Crystal & Space group & System & Theory & Mean atomic volume [A^3/atom] & lab value \\
\hline
SnTiBa₂O₆ & No. 123 & -2.4% biaxial strain in the (100) plane & PET-MAD-S 1.6 (machine-learned potential) & 13.0 & - \\
Li2VFeS4 & C2/m & - & SevenNet-0 (machine-learned potential) & 15.0 & - \\
NaBi & P4/mmm & at 1 GPa & CHGNet 0.3.0 (machine-learned potential) & 28.7 & - \\
Zr2Cd & I4/mmm & - & PET-OMAD-S (machine-learned potential) & 21.3 & - \\
Al₆Cu₂Ru & No. 139 & - & DFT-LDA & 15.7 & - \\
tetragonal bismuth(III) oxyiodide & - & - & r2SCAN+D3(BJ) & 24.5 & volume = 24.34 Å³/atom (295 K, diffraction) \\
Zn2Hg2S2TeSe & Pm & - & DFT (PBE) & 26.7 & - \\
hafnium zirconate & No. 123 & - & DFT (PBEsol) & 10.7 & - \\
TiHfSrBaO₆ & No. 216 & - & DFT (PBE) & 13.6 & - \\
NaBaHfBiO6 & P42/mmc & - & r2SCAN meta-GGA & 14.2 & - \\
MoPdTe₄ & No. 164 & at 1.5 GPa & rev-vdW-DF2 & 24.6 & - \\
GeBi₂Te₄ & No. 119 & - & MACE-MPA-0 (machine-learned potential) & 33.9 & GeBi2Te4 (R-3m): volume = 29.61 Å³/atom (diffraction) \\